Calculations on orthorhombic CaCuScTeS₂ (Cmcm, No. 63) with DFT (r2SCAN) (remark: has imaginary modes; without LO-TO splitting) yield a highest optical phonon frequency at Γ of 317 cm^-1. Calculations on monoclinic Ag₂HgSnTe₃S (Cm, No. 8) with r²SCAN+rVV10 (remark: without LO-TO splitting) yield a highest optical phonon frequency at Γ of 307 cm^-1. Calculations on tetragonal Ba₅Sb₃F (I4/mcm, No. 140) with r²SCAN+rVV10 (remark: without LO-TO splitting) yield a highest optical phonon frequency at Γ of 244 cm^-1. Calculations on tetragonal ScZrTaO₆ (P4₂nm, No. 102) with DFT (r2SCAN) (remark: without LO-TO splitting) yield a highest optical phonon frequency at Γ of 830 cm^-1. With DFT (r2SCAN), we obtain for triclinic Ag₃(AsF₆)F₆ (P1̄, No. 2) (remark: without LO-TO splitting) a highest optical phonon frequency at Γ of 716 cm^-1. Calculations on monoclinic Ag₂CdSiTeSe₃ (Cm, No. 8) with r²SCAN+rVV10 (remark: without LO-TO splitting) yield a highest optical phonon frequency at Γ of 407 cm^-1. Calculations on cubic Y₂MnS₄ (Fd3̄m, No. 227) with DFT (r2SCAN) (remark: without LO-TO splitting) yield a highest optical phonon frequency at Γ of 330 cm^-1. Calculations on CrW2Te2Se4 (Pc) with r²SCAN+rVV10 (remark: without LO-TO splitting) yield a highest optical phonon frequency at Γ of 303 cm^-1. Calculations on orthorhombic La₂ZnO₄ (Pnma, No. 62) with DFT (r2SCAN) (remark: without LO-TO splitting) yield a highest optical phonon frequency at Γ of 662 cm^-1. Calculations on rhombohedral K₄BeAs₂ (R3̄m, No. 166) with r²SCAN+rVV10 (remark: without LO-TO splitting) yield a highest optical phonon frequency at Γ of 796 cm^-1. Calculations on K2Zr(IO3)6 (R-3) with DFT (r2SCAN) (remark: without LO-TO splitting) yield a highest optical phonon frequency at Γ of 854 cm^-1. Calculations on AgAlO2 (Pna21) with DFT (r2SCAN) (remark: without LO-TO splitting) yield a highest optical phonon frequency at Γ of 870 cm^-1. Experiment gives AgAlO2 (3-layer polytype, R-3m) a highest zone-centre phonon of 711 cm⁻¹ (powder, Raman). Calculations on CaNbO4 (P-1) with DFT (r2SCAN) (remark: without LO-TO splitting) yield a highest optical phonon frequency at Γ of 968 cm^-1. With r²SCAN+rVV10, we obtain for Ca2MgSn3Te6 (C2/m) (remark: without LO-TO splitting) a highest optical phonon frequency at Γ of 196 cm^-1. Calculations on orthorhombic Zr₃AlN (Cmcm, No. 63) with DFT (r2SCAN) (remark: without LO-TO splitting) yield a highest optical phonon frequency at Γ of 507 cm^-1. With DFT (r2SCAN), we obtain for Sr3SiO5 (P4/ncc) (remark: without LO-TO splitting) a highest optical phonon frequency at Γ of 994 cm^-1. Calculations on double perovskite Eu₂MgIrO₆ with PBEsol+U (remark: without LO-TO splitting) yield a highest optical phonon frequency at Γ of 677 cm^-1. With DFT (r2SCAN), we obtain for SnSbF5 (Cc) (remark: without LO-TO splitting) a highest optical phonon frequency at Γ of 611 cm^-1. With DFT (r2SCAN), we obtain for trigonal BaRhIrO₆ (P312, No. 149) (remark: without LO-TO splitting) a highest optical phonon frequency at Γ of 694 cm^-1. With r²SCAN+rVV10, we obtain for orthorhombic KCu₂TaSe₄ (Ama2, No. 40) (remark: without LO-TO splitting) a highest optical phonon frequency at Γ of 293 cm^-1. Calculations on orthorhombic Ca₂MgO₃ (Immm, No. 71) with DFT (r2SCAN) (remark: has imaginary modes; without LO-TO splitting) yield a highest optical phonon frequency at Γ of 480 cm^-1. Calculations on monoclinic Ba₂CaBi₂CuF₁₄ (C2/c, No. 15) with DFT (r2SCAN) (remark: has imaginary modes; without LO-TO splitting) yield a highest optical phonon frequency at Γ of 475 cm^-1. With DFT (r2SCAN), we obtain for Rh2CoSn (I4/mmm) (remark: without LO-TO splitting) a highest optical phonon frequency at Γ of 210 cm^-1. With DFT (r2SCAN), we obtain for orthorhombic BaCuTe₂O₇ (Ama2, No. 40) (remark: without LO-TO splitting) a highest optical phonon frequency at Γ of 777 cm^-1.